{"formula": "Mo3Ag", "sg": "Pm-3m", "xc": "PET-OMAD-S (machine-learned potential)", "polycrystalline longitudinal elastic wave velocity vl [km s⁻¹]": 5.623, "speed of sound (shear waves, polycrystal) [km s⁻¹]": 2.740, "Debye characteristic temperature from elastic data [K]": 368.6}
{"formula": "zinc-blende InP", "sg": "F-43m", "xc": "PBEsol", "Hill shear modulus [GPa]": 32.04, "Hill-averaged Young's modulus [GPa]": 82.82, "elastic stiffness c11 [GPa]": 94.31, "elastic stiffness c12 [GPa]": 52.59, "elastic stiffness c44 [GPa]": 42.72, "experiment": "shear modulus 34 GPa, Young's modulus 89 GPa, C11 101.1 GPa (298 K), C12 58 GPa (zincblende), C44 45.6 GPa"}
{"formula": "rhombohedral NiLaO3", "xc": "PBEsol", "calculated bandgap [eV]": 0.0, "experiment": "band gap 0 eV (a metal, no gap)"}
{"formula": "vacancy-ordered double perovskite SnRb2Cl6", "xc": "PBEsol", "formation enthalpy [eV/atom]": -1.5, "experiment": "formation enthalpy -1529 kJ/mol (powder, 298 K, solution calorimetry)"}
{"formula": "Ru2AgNi", "sg": "I4/mmm", "xc": "PBE", "remark": "doubtful: it includes the strain energy of another functional's geometry", "formation enthalpy [eV/atom]": 0.5}
{"formula": "NbMo2CN2", "sg": "P-6m2", "xc": "PBE", "formation enthalpy [eV/atom]": -0.6}
{"formula": "cubic GaAs", "case": "-4.5% biaxial strain in the (111) plane", "xc": "r²SCAN+rVV10", "remark": "doubtful", "me* [m0]": 0.32, "experiment": "unstrained GaAs (zinc blende, F-43m): electron mass 0.067 m_e (0 K)"}
{"formula": "Al3Ag", "sg": "P-6m2", "xc": "PBE", "near-Fermi-level density of states (DOS, window half-width ≈ 0.2 eV) [states/eV per atom]": 0.326, "Fermi velocity averaged over the Fermi surface [10⁵ m/s]": 10.35}
{"formula": "Sn4Ni4TiHf3", "sg": "P-43m", "xc": "SCAN", "remark": "doubtful: it includes the strain energy of another functional's geometry", "alloy formation enthalpy from the F-43m parent compounds HfNiSn and TiNiSn [meV atom⁻¹]": 7.154}
{"formula": "MoTaN2", "sg": "P-6m2", "xc": "PET-OMAD-S (machine-learned potential)", "lowest ω_opt(Γ) (< 0 if imaginary) [cm^-1]": 105.4}
{"formula": "NbTiHf2N4", "sg": "I-4m2", "xc": "vdW-DF2", "calculated bandgap [eV]": 0.0}
{"formula": "Sc2PC2", "sg": "I4/mmm", "xc": "PBEsol", "elastic stiffness c33 [GPa]": 439.9, "elastic stiffness c44 [GPa]": 103.9, "orientationally averaged unscreened plasma frequency [eV]": 4.580, "Drude plasma frequency for light polarized in the basal plane [eV]": 4.045, "unscreened plasma frequency along c [eV]": 5.497, "direction-averaged ρλ [10⁻¹⁶ Ω m²]": 15.04}
{"formula": "half-Heusler MgLiP", "xc": "PET-OMAD-S (machine-learned potential)", "K0 [GPa]": 52}
{"formula": "ε-TiH2", "xc": "SevenNet-l3i5 (machine-learned potential)", "average volume per atom [A^3/atom]": 7, "experiment": "volume 7.25 Å³/atom (diffraction)"}
{"formula": "NaCl-type InTe", "case": "at 4 GPa", "xc": "PBEsol", "electron-phonon coupling constant λ": 0.497, "mean free path of electrons at room temperature [nm]": 9.286, "experiment": "InTe (cubic rocksalt, Fm-3m) at ambient pressure: electron–phonon coupling constant 0.63 (by McMillan's formula, specific heat with McMillan formula)"}
{"formula": "Zn2MgO3", "sg": "I-4m2", "xc": "r²SCAN", "calculated smallest direct gap [eV]": 1.953, "experiment": "Zn2MgO3 (alloy, P63mc): band gap 3.99 eV (film, optical transmission)"}
{"formula": "pyrite-type MgSe2", "sg": "Pa-3", "xc": "HSE06@PBE", "calculated bandgap [eV]": 2.6}
{"formula": "AlB2-type TaB2", "sg": "P6/mmm", "xc": "PBE", "near-Fermi-level density of states (DOS, window half-width ≈ 0.2 eV) [states/eV per atom]": 0.338, "Fermi velocity averaged over the Fermi surface [10⁵ m/s]": 8.604, "orientationally averaged unscreened plasma frequency [eV]": 9.030, "Drude plasma frequency for light polarized in the basal plane [eV]": 8.908, "unscreened plasma frequency along c [eV]": 9.271, "direction-averaged ρλ [10⁻¹⁶ Ω m²]": 5.802}
{"formula": "In2GaSb3", "sg": "I-4m2", "xc": "PET-OMAD-S (machine-learned potential)", "remark": "without LO-TO splitting", "highest-frequency Γ mode without LO–TO splitting [cm^-1]": 198}
{"formula": "NaCl-type BaS", "case": "at 0.5 GPa", "xc": "PBEsol", "a [angstrom]": 6.309, "D_calc [g/cm³]": 4.480, "mean distance to the closest neighbouring atom [angstrom]": 3.155, "shortest center-to-vertex distance in the Ba coordination polyhedron [angstrom]": 3.155, "first-shell Ba bond distance (max.) [angstrom]": 3.155, "volume change [%]": -1.038, "experiment": "BaS (Fm-3m) at ambient pressure: density 4.25 g/cm³; BaS (rock salt, Fm-3m) at ambient pressure: a = 6.39 Å"}
{"formula": "TiSiO4", "sg": "I-4m2", "case": "-1.2% uniaxial strain along [110]", "xc": "PET-OMat-S (machine-learned potential)", "average volume per atom [A^3/atom]": 10}
{"formula": "NaLi2As", "sg": "Fm-3m", "xc": "r²SCAN", "calculated smallest direct gap [eV]": 2.263}
{"formula": "delafossite InAgO2", "sg": "R-3m", "case": "+1.5% biaxial strain in the (0001) plane", "xc": "PBEsol", "average volume per atom [A^3/atom]": 15, "experiment": "unstrained InAgO2 (R-3m): volume 14.63 Å³/atom (diffraction)"}
{"formula": "ordered AlP0.5As0.5", "sg": "P-4m2", "case": "+2% biaxial strain in the (001) plane", "xc": "PBEsol", "calculated bandgap [eV]": 1.1}